Q: What does DFT-LDA give for Mg substituting for Cd in CdSn2As2 in R-3m (14.3% Mg)?
A: The electronic DOS in a window of about ±0.4 eV centered on the Fermi energy is 0.297 states/eV per atom.

Task: estimate the HSEsol result for tetragonal Ca₂IrPd₃Ga₄ in #115.
Answer: electronic DOS in a window of about ±0.4 eV centered on the Fermi energy 0.334 states/eV per atom

Task: estimate the r2SCAN meta-GGA result for monoclinic Hf₂Ta₂GaSi in #5.
Answer: electronic DOS in a window of about ±0.4 eV centered on the Fermi energy 0.444 states/eV per atom, modulus of rigidity (Hill average) 118.8 GPa, E_VRH 290.3 GPa, formation energy referenced to the Ima2 phases of HfTaGa and HfTaSi -1.397 meV/atom, Poisson's ratio (Voigt–Reuss–Hill average) 0.222 and polycrystalline longitudinal elastic wave velocity v_l 5.079 km s⁻¹

Task: estimate the r2SCAN+SOC result for a neutral missing nitrogen atom in trigonal TaMo₂N₃ in #162 (36-atom supercell) (remark: doubtful: the average over energy may be far from the value at the Fermi level itself, and can even change the other way).
Answer: electronic DOS in a window of about ±0.4 eV centered on the Fermi energy 0.393 states/eV per atom

Task: estimate the TM result for lead on the germanium site in hexagonal Ti₅Ge₃ in #193 (1/12 substitution).
Answer: electronic DOS in a window of about ±0.4 eV centered on the Fermi energy 0.754 states/eV per atom

Q: What does GGA-PBEsol give for a neutral cobalt-on-molybdenum antisite (next to 2 Co, 10 Mo and 2 Ti) in monoclinic TiMo₆Co in #12 (24-atom supercell)?
A: The electronic DOS in a window of about ±0.4 eV centered on the Fermi energy is 0.969 states/eV per atom, the spin polarization around the Fermi energy is -6.17 %, the net spin magnetic moment per cell is 5.413 μ_B and the largest local magnetic moment (spin contribution) is 1.315 μ_B.

Q: What does vdW-DF3-opt2 give for silver on the tin site in monoclinic SnTiNb₂S₈ in #5 (1/4 substitution)?
A: The electronic DOS in a window of about ±0.4 eV centered on the Fermi energy is 0.354 states/eV per atom.

Task: estimate the r2SCAN+rVV10 result for Mn substituting for Ni in MoNiAl10 in R-3 (1 in 4).
Answer: electronic DOS in a window of about ±0.4 eV centered on the Fermi energy 0.443 states/eV per atom

Q: What does GGA-PBEsol give for hexagonal SrMg₆Zn₄ in #187?
A: The electronic DOS in a window of about ±0.4 eV centered on the Fermi energy is 0.378 states/eV per atom.

Task: estimate the HSE06 hybrid DFT result for rhombohedral BaMgAuAg in #160.
Answer: electronic DOS in a window of about ±0.4 eV centered on the Fermi energy 0.427 states/eV per atom

Task: estimate the SCAN result for cubic Ta₃Co in #223.
Answer: electronic DOS in a window of about ±0.4 eV centered on the Fermi energy 0.692 states/eV per atom

Task: estimate the SCAN+rVV10 result for Zn substituting for Si in CaCo2SiGe in I4mm (1 in 5).
Answer: electronic DOS in a window of about ±0.4 eV centered on the Fermi energy 0.464 states/eV per atom

Task: estimate the optB88-vdW result for tetragonal Fe₆Pt₂PdNi in #99.
Answer: electronic DOS in a window of about ±0.4 eV centered on the Fermi energy 0.903 states/eV per atom, spin polarization around the Fermi energy -48.86 % and largest local magnetic moment (spin contribution) 2.935 μ_B

Task: estimate the HSEsol result for monoclinic Ti₂Pd₃ in #12.
Answer: electronic DOS in a window of about ±0.4 eV centered on the Fermi energy 0.479 states/eV per atom

Q: What does r2SCAN meta-GGA give for a neutral missing platinum atom in tetragonal Sc₃Pt₂Au in #123 (24-atom supercell) (remark: doubtful: the average over energy may be far from the value at the Fermi level itself, and can even change the other way)?
A: The electronic DOS in a window of about ±0.4 eV centered on the Fermi energy is 0.646 states/eV per atom.

Q: What does HSE06 hybrid DFT give for neutral interstitial strontium in tetragonal Ba₂Sr₂Cu in #123 (30-atom supercell) (remark: doubtful: the cell, or its vacuum, may be too small for this result)?
A: The electronic DOS in a window of about ±0.4 eV centered on the Fermi energy is 1.047 states/eV per atom.

Q: What does HSE12 give for hexagonal iron germanide?
A: The electronic DOS in a window of about ±0.4 eV centered on the Fermi energy is 0.269 states/eV per atom, the spin polarization around the Fermi energy is 6.77 % and the largest local magnetic moment (spin contribution) is 2.747 μ_B.
In the lab, it shows an ordered moment of 1.7 μB (for Fe, roughly).

Q: What does vdW-DF-cx give for monoclinic La₂Ni₂Sn in #10?
A: The electronic DOS in a window of about ±0.4 eV centered on the Fermi energy is 0.802 states/eV per atom.

Q: What does OFR2 give for tetragonal Ni₅PbAs in #123?
A: The electronic DOS in a window of about ±0.4 eV centered on the Fermi energy is 0.567 states/eV per atom.

Q: What does r2SCAN meta-GGA give for neutral hydrogen at an interstitial site in trigonal In₂AlN₂As in #156 (24-atom supercell)?
A: The electronic DOS in a window of about ±0.4 eV centered on the Fermi energy is 0.084 states/eV per atom.

Q: What does optPBE-vdW give for trigonal Fe₇Co₂ in #164?
A: The electronic DOS in a window of about ±0.4 eV centered on the Fermi energy is 0.729 states/eV per atom, the spin polarization around the Fermi energy is -3.06 % and the largest local magnetic moment (spin contribution) is 2.587 μ_B.

Q: What does r2SCAN meta-GGA give for sodium on the niobium site in L12 NbRh₃ (25% Na doping)?
A: The electronic DOS in a window of about ±0.4 eV centered on the Fermi energy is 0.807 states/eV per atom.

Task: estimate the r2SCAN meta-GGA result for sodium on the strontium site in perovskite strontium ferrate(IV) (1/7 substitution).
Answer: electronic DOS in a window of about ±0.4 eV centered on the Fermi energy 0.163 states/eV per atom, spin polarization around the Fermi energy 7.08 %, net spin magnetic moment per cell 26.7 μ_B and largest local magnetic moment (spin contribution) 3.238 μ_B

Task: estimate the GGA-PBEsol result for a neutral missing copper atom in cubic Co₃CuN in #221 (35-atom supercell).
Answer: electronic DOS in a window of about ±0.4 eV centered on the Fermi energy 1.132 states/eV per atom, spin polarization around the Fermi energy -50.89 %, net spin magnetic moment per cell 27.98 μ_B and largest local magnetic moment (spin contribution) 1.298 μ_B